Computed values

Calculations on hexagonal SnGe [P6_3mc, No. 186] with r2SCAN yield a volume per atom of 28.7 Å³/atom.
Calculations on monoclinic In2Ge2O7 with MACE-MPA-0 (machine-learned potential) yield a volume per atom of 13.5 Å³/atom. As measured, it has a volume of 12.73 Å³/atom (300 K, diffraction).
Calculations on orthorhombic Cu9Sn2Rh [Immm, No. 71] with LDA yield an average DOS within approximately ±0.4 eV of the Fermi level of 0.439 states/eV per atom.
Calculations on monoclinic Mg2Ge4S3Se3 [Cm, No. 8] with PBEsol yield a calculated bandgap energy of 0.48 eV.